Compound	Symmetry	Case	experiment	Method	Result
intermetallic Ir7Rh	Fm-3m	Au substitutional on Ir (AuIr) (next to 10 Ir and 2 Rh), 1 in 28	-	HSE	density of states within about 0.4 eV of the Fermi energy 0.686 states/eV per atom
Ta2NbWS8	Pmm2	neutral W-on-Ta antisite (site 1 of 2), 24-atom cell	-	rVV10	density of states within about 0.4 eV of the Fermi energy 0.543 states/eV per atom
vanadium titanium oxide V2Ti2O7	C2/m	-	-	GGA-PBEsol	density of states within about 0.4 eV of the Fermi energy 0.474 states/eV per atom; spin polarization near the Fermi level 92.75 %; modulus of rigidity (Hill average) 47.26 GPa; Hill-averaged Young's modulus 127.1 GPa; max. atomic spin moment ms 1.533 μ_B; Poisson's ratio (Hill) 0.344
ordered Sn0.0625Si0.9375	P3m1	neutral vacant Si site (VSi) (site 11 of 15), 64-atom cell	-	HSE	density of states within about 0.4 eV of the Fermi energy 0.071 states/eV per atom
intermetallic Nb10Sn7	P-31m	neutral interstitial O (O_i), 34-atom cell	-	HSE03	density of states within about 0.4 eV of the Fermi energy 0.533 states/eV per atom
C49 HfSi2	Cmcm	Pb substitutional on Si (PbSi) (next to 4 Hf and 4 Si), 25% Pb	-	SCAN	density of states within about 0.4 eV of the Fermi energy 0.280 states/eV per atom
zirconium manganese gallium germanide ZrMn6GaGe5	P-6m2	-	-	r2SCAN+rVV10	density of states within about 0.4 eV of the Fermi energy 0.431 states/eV per atom; spin polarization near the Fermi level -12.61 %; max. atomic spin moment ms 2.460 μ_B
barium strontium tantalum oxide Ba2SrTaO6	P21/c	Na substitutional on Sr (NaSr), 1 in 4	-	GGA-PBEsol	density of states within about 0.4 eV of the Fermi energy 1.002 states/eV per atom
cobalt rhenium oxide CoRe2O8	P-3	neutral vacant Re site (VRe), 33-atom cell	-	r2SCAN+rVV10	density of states within about 0.4 eV of the Fermi energy 0.181 states/eV per atom; spin polarization near the Fermi level -94.79 %; net spin magnetisation per cell 10 μ_B; max. atomic spin moment ms 2.775 μ_B
Mg7Al	I4/mmm	neutral Mg vacancy (next to 12 Mg), 40-atom cell	-	r²SCAN	density of states within about 0.4 eV of the Fermi energy 0.419 states/eV per atom
beta-BW	-	C substitutional on B (CB), 1 in 14	-	r²SCAN	density of states within about 0.4 eV of the Fermi energy 0.369 states/eV per atom
intermetallic Hf2Au8Zn	Immm	-	-	r2SCAN+SOC	density of states within about 0.4 eV of the Fermi energy 0.297 states/eV per atom
strontium rhodium arsenide SrRh6As4	P-6m2	Sn substitutional on As (SnAs) (9-fold site), 1 in 12	-	r2SCAN+SOC	density of states within about 0.4 eV of the Fermi energy 0.474 states/eV per atom
PtS4Sn2Te4Ti	Cm	-	-	optPBE-vdW	density of states within about 0.4 eV of the Fermi energy 0.338 states/eV per atom; excess enthalpy over a mechanical mixture of Imm2 SnPtS2Te2 and Imm2 SnTiS2Te2 -1.853 meV/atom
MnGe	P213	-	ordered moment 1.81 μB (for Mn, in a model of a helix of constant moment, at 1.8 K, by neutron diffraction, on a powder)	N12	density of states within about 0.4 eV of the Fermi energy 0.875 states/eV per atom; spin polarization near the Fermi level -9.49 %; max. atomic spin moment ms 1.589 μ_B
Nb2PtSi2	P4/mbm	Au substituting for Pt, 1 in 6	-	HSEsol	density of states within about 0.4 eV of the Fermi energy 0.431 states/eV per atom
YCu3Al2	P6/mmm	-	-	GGA-PBEsol	density of states within about 0.4 eV of the Fermi energy 0.464 states/eV per atom
intermetallic CaPtCuGa2	I-4m2	-	-	r2SCAN+D3(BJ)+SOC	density of states within about 0.4 eV of the Fermi energy 0.441 states/eV per atom
intermetallic BaSrIrAl	Cm	-	-	r²SCAN	density of states within about 0.4 eV of the Fermi energy 0.758 states/eV per atom; modulus of rigidity (Hill average) 6.97 GPa; Hill-averaged Young's modulus 19.11 GPa; Poisson's ratio (Hill) 0.371; longitudinal sound velocity vl (polycrystalline) 2.547 km s⁻¹; polycrystalline transverse sound velocity 1.153 km s⁻¹
V3WC4	Fmm2	-	-	r²SCAN	density of states within about 0.4 eV of the Fermi energy 0.711 states/eV per atom
hafnium tantalum carbide HfTa5C6	P4/mmm	neutral vacant C site (VC) (site 4 of 4), 48-atom cell	-	HSE	density of states within about 0.4 eV of the Fermi energy 0.249 states/eV per atom
intermetallic TaRh2Ni	P4/mmm	neutral interstitial H (H_i), 32-atom cell	-	r2SCAN-L	density of states within about 0.4 eV of the Fermi energy 0.627 states/eV per atom
intermetallic Au14ZnIn	P4/mmm	-	-	r2SCAN+SOC	density of states within about 0.4 eV of the Fermi energy 0.316 states/eV per atom
intermetallic Co4Ag5Cu3	P3m1	-	-	HSEsol	density of states within about 0.4 eV of the Fermi energy 0.299 states/eV per atom; spin polarization near the Fermi level -25.85 %; max. atomic spin moment ms 2.267 μ_B
PdNiAuIn	Pmmm	neutral Au vacancy, 32-atom cell	-	HSE	density of states within about 0.4 eV of the Fermi energy 0.237 states/eV per atom
iron silicide Fe5Si3	Im-3m	Mn substitutional on Fe (MnFe) (next to 8 Fe), 5% Mn	-	r²SCAN	density of states within about 0.4 eV of the Fermi energy 0.348 states/eV per atom; spin polarization near the Fermi level 78.45 %; net spin magnetisation per cell 15 μ_B; max. atomic spin moment ms 2.900 μ_B
intermetallic Ca3Cu4Ga4	I-43m	Zn substitutional on Cu (ZnCu), 1 in 16	-	r²SCAN	density of states within about 0.4 eV of the Fermi energy 0.407 states/eV per atom
Sc4SbTe3S	Cm	-	-	GGA-PBEsol	density of states within about 0.4 eV of the Fermi energy 0.320 states/eV per atom; excess enthalpy over a mechanical mixture of C2/m Sc4SbTe4 and C2/m Sc4SbS4 14.19 meV/atom
tantalum niobium molybdenum selenide Ta2Nb2MoSe10	Cm	-	-	HSE06+D3(BJ)	density of states within about 0.4 eV of the Fermi energy 0.464 states/eV per atom
C5Si3TaTi	P3m1	neutral vacant Ti site (VTi), 40-atom cell	-	r2SCAN+SOC	density of states within about 0.4 eV of the Fermi energy 0.197 states/eV per atom
C2GeNb4Sb	P-6m2	Ga substitutional on Ge (GaGe), 1 in 4	-	GGA-PBEsol	density of states within about 0.4 eV of the Fermi energy 0.470 states/eV per atom
WRuCu2Al6	C2	Ni substituting for Cu (14-fold site), 1 in 6	-	r²SCAN	density of states within about 0.4 eV of the Fermi energy 0.449 states/eV per atom